TiMoN2 (Pmm2) was studied in GGA-PBEsol, where its volume equals 9.6 Å^3/atom.
Within MACE-MPA-0 (machine-learned potential), monoclinic MnMoS3 (P21/m, no. 11) (remark: not the ground state) is found to have a volume of 17.6 Å^3/atom.
Within GGA-PBEsol, trigonal Sc2AlN3 (P-3m1, no. 164) is found to have a volume of 10.2 Å^3/atom.
trigonal HfTi2CN2 (P3m1, no. 156) was studied in GGA-PBEsol, where its volume equals 10.3 Å^3/atom.
monoclinic TaRuS4 (P21/c, no. 14) (under an applied pressure of 15 GPa) was studied in CHGNet 0.3.0 (machine-learned potential), where its volume equals 15.1 Å^3/atom.
Within MACE-MPA-0 (machine-learned potential), rhombohedral Co2NiCu2 (R3m, no. 160) is found to have a volume of 11.3 Å^3/atom.
tetragonal K2ZrMoO6 (P4/mmm, no. 123) was studied in GGA-PBE, where its volume equals 13.6 Å^3/atom.
In the lab, TaN (P63/mmc) shows a volume of 9.89 Å³/atom (diffraction). hexagonal tantalum mononitride (TaN) (P63/mmc, no. 194) was studied in MACE-MPA-0 (machine-learned potential), where its volume equals 10.9 Å^3/atom.
trigonal SnSi2 (P3m1, no. 156) (under biaxial strain of -3.6% in the (0001) plane) was studied in CHGNet 0.3.0 (machine-learned potential) (remark: doubtful: it relaxed to a cell whose proportions differ from the given one's by over 8%), where its volume equals 24.0 Å^3/atom.
Within PET-OMAD-S (machine-learned potential), Pb2AlNbO6 (P4/mmm) (+2% biaxial strain in the (100) plane) is found to have a volume of 12.5 Å^3/atom.
orthorhombic Ge3Si5 (Cmm2, no. 35) (under an applied pressure of 6 GPa) was studied in optB88-vdW, where its volume equals 20.2 Å^3/atom.
orthorhombic zirconium titanate (ZrTiO4) (Cmmm, no. 65) (under biaxial strain of -1.6% in the (100) plane) was studied in GGA-PBEsol, where its volume equals 11.3 Å^3/atom.
monoclinic BiSb3SeTe5 (Cm, no. 8) was studied in DFT-LDA, where its volume equals 30.6 Å^3/atom.
In experiments on VC (Fm-3m) at ambient pressure, the volume is 9.14 Å³/atom (diffraction). rocksalt vanadium monocarbide (under an applied pressure of 15 GPa) was studied in optB88-vdW, where its volume equals 8.7 Å^3/atom.
Within GGA-PBE, tetragonal KLaRuO4 (I4mm, no. 107) (under biaxial strain of +1.5% in the (001) plane) is found to have a volume of 14.2 Å^3/atom.
Within GGA-PBEsol, β-Ge3N4 (P63/m) (started as P63) is found to have a volume of 12.4 Å^3/atom.
Measurements on unstrained MoSi2 (I4/mmm) find a volume of 13.42 Å³/atom (diffraction). β-MoSi2 (P6222) (+0.8% uniaxial strain along [1-100]) was studied in GGA-PBEsol, where its volume equals 13.3 Å^3/atom.
rhombohedral Cd2SnGeO6 (R3, no. 146) (under an applied pressure of 4 GPa) was studied in MACE-MPA-0 (machine-learned potential), where its volume equals 12.3 Å^3/atom.
orthorhombic Ti3MoAl8 (Imm2, no. 44) (under biaxial strain of +1.5% in the (001) plane) was studied in MACE-MPA-0 (machine-learned potential), where its volume equals 15.8 Å^3/atom.
Hf3ZrO8 (P1) was studied in MACE-MPA-0 (machine-learned potential), where its volume equals 11.4 Å^3/atom.
Within GGA-PBE, orthorhombic DyMn2Ge (Pnma, no. 62) is found to have a volume of 17.6 Å^3/atom.
In the lab, In (I4/mmm) shows a volume of 26.14 Å³/atom (diffraction). Within PET-OMat-S (machine-learned potential), hexagonal indium (In) (P63/mmc, no. 194) is found to have a volume of 27.6 Å^3/atom.
Experimentally, WO3 (P4/nmm) has a volume of 13.83 Å³/atom (diffraction). Within PET-MAD-S 1.6 (machine-learned potential), tetragonal tungsten(VI) oxide (WO3) (P4/nmm, no. 129) is found to have a volume of 13.9 Å^3/atom.
rhombohedral Zn3HgSe4 (R3m, no. 160) was studied in GGA-PBEsol, where its volume equals 23.9 Å^3/atom.